CsRbBr2F2 (I4mm), at 4 GPa; HSE; volume: 25.6 Å3/atom
Zn2GeSiN4 (I-4); PET-OMat-S (machine-learned potential); volume: 11.1 Å3/atom
SrSc2Te4 (P2/m); GAM; volume: 35.7 Å3/atom
Ru4GeSi3 (R3, No. 146), under 2 GPa; PET-OMat-S (machine-learned potential); volume: 13.5 Å3/atom
Hf5Cr (P4/mmm); GGA-PBEsol; volume: 19.7 Å3/atom
BeHg3S4 (beryllium mercury sulfide) (I-42m, No. 121); GGA-PBEsol; volume: 22.0 Å3/atom
Li-Mg-La-Pd compound LiMgLaPd2 (I-4m2, No. 119); HSE; volume: 20.6 Å3/atom
Co-Pt-Ni compound CoPt2Ni (P-1, No. 2); EAM (force field); volume: 12.8 Å3/atom
cubic Cs2NaAlF6 (Fm-3m, No. 225), biaxially strained by +1% in the (001) plane; PET-OMat-S (machine-learned potential); volume: 16.8 Å3/atom [experiment: unstrained Cs2NaAlF6 (R-3m): volume = 16.46 Å³/atom (diffraction)]
HfMn4Zn (F-43m); HSE; volume: 12.6 Å3/atom
CdMgS2 (cadmium magnesium sulfide) (Pmn21, No. 31), under uniaxial strain of +1.2% in the [001] direction; r²SCAN; volume: 24.0 Å3/atom
Sc2ZrAgCu2Al3 (Amm2, No. 38); GGA-PBEsol; volume: 17.0 Å3/atom